Simulation summary

We ran PET-MAD-S 1.6 (machine-learned potential) on spinel ZnGa2O4 (at 1.5 GPa) and found that its volume is 10 Å³ per atom. We ran EAM (force field) on TiAg3 (I4/mmm) and found that its volume is 17 Å³ per atom. We ran HSE06 on SiC (C2/m) (uniaxial [100] strain of -2.4%) and found that its volume is 11 Å³ per atom. In the lab, unstrained SiC (R3m) shows a volume of 10.33 Å³/atom (diffraction). We ran r2SCAN+rVV10 on CaZn4Se5 (I-4m2) and found that its volume is 25 Å³ per atom. When ordered Mg0.125Zn0.875S0.875Se0.125 (P3m1) is calculated with r2SCAN, the volume is 20 Å³ per atom. When Al4N2PAs (I-42m) is calculated with PBEsol, the volume is 15 Å³ per atom. When CdSiPBi (I212121) is calculated with AM05, the volume is 26 Å³ per atom. When HfPt2Se5Te (P3m1) (biaxially strained by -0.8% in the (0001) plane) is calculated with vdW-DF3-opt2, the volume is 23 Å³ per atom. When Ga2Al4N3As3 (P3m1) is calculated with PBEsol, the volume is 16 Å³ per atom. We ran MACE-MPA-0+D3(BJ) (machine-learned potential) on ZrS2 (P63mc) and found that its volume is 22 Å³ per atom. When Ba2Sr2Li3AgAs4 (Imm2) is calculated with PBEsol, the volume is 25 Å³ per atom. When ordered In0.75Ga0.25As0.25Sb0.75 (R3m) is calculated with r2SCAN+D4, the volume is 32 Å³ per atom. When Be4Te3Se (Amm2) is calculated with SCAN+rVV10, the volume is 22 Å³ per atom. When Ti2HfCN2 (Imm2) is calculated with r2SCAN, the volume is 11 Å³ per atom. When CuAl2-type FeGe2 is calculated with HSE06 (remark: doubtful), the volume is 15 Å³ per atom. When Sr2CoO2Cl2 (I4/mmm) is calculated with HISS, the volume is 18 Å³ per atom. When Zr3GeO8 (I-42m) is calculated with HSE06, the volume is 11 Å³ per atom. In experiments on Zr3GeO8 (I-42m), the volume is 10.91 Å³/atom (diffraction). When PoAlGaS4 (I-4) is calculated with TM, the volume is 23 Å³ per atom. We ran r2SCAN on KRbIn2As2O (Cm) and found that its volume is 27 Å³ per atom. We ran PET-OMat-S (machine-learned potential) on VTl2F4 (I4/mmm) and found that its volume is 18 Å³ per atom. We ran r2SCAN on wurtzite ZnS (P63mc) (+2% biaxial strain in the (10-10) plane) and found that its volume is 20 Å³ per atom. In experiments on unstrained ZnS (P63mc), the volume is 19.81 Å³/atom (diffraction). We ran r2SCAN+D3(BJ)-ATM on Sr3Lu4O9 (R32) and found that its volume is 15 Å³ per atom. When Mn3CoNi2 (P4/mmm) is calculated with MEAM (force field), the volume is 12 Å³ per atom. When Ag2MgSiS3Se (Cm) is calculated with r2SCAN, the volume is 22 Å³ per atom.